DFT results

compound; space group; lab value; functional; remark; result
Ba3LaFeO6; R-3c; -; PBE+U; -; magnetic moment per atom 0.46 μ_B/atom
PbAl2ZrO6; No. 155; -; DFT (LDA); doubtful: it includes the strain energy of another functional's geometry; ΔH_f -2.89 eV atom⁻¹
Ga2InSb3; No. 156; -; PBE+D3(BJ); -; volume 31.3 Å^3/atom
zinc-blende ZnS; -; volume 19.84 Å³/atom (diffraction); PBE+D3; -; volume 19.6 Å^3/atom